Simulation summary

formula; space group; case; method; remark; calculated direct band gap [eV]; experiment
SnSi7Ge8; Pm; -; HSE06@PBE; doubtful: the step to a band edge, which was taken from another method's bands, may not hold here; 0.849; -
ordered Mg0.5Zn0.5O; R-3m; -; LDA+U; -; 3.160; Mg0.5Zn0.5O (alloy, P63mc): band gap = 4.5 eV (film)
Ga3AlP4; Pmm2; -3% uniaxial strain along [001]; PBE; -; 1.411; -
Cd3MgS4; Cmmm; -; PBEsol; doubtful: the gap is so narrow that the bands may be crossed or inverted; 0.088; -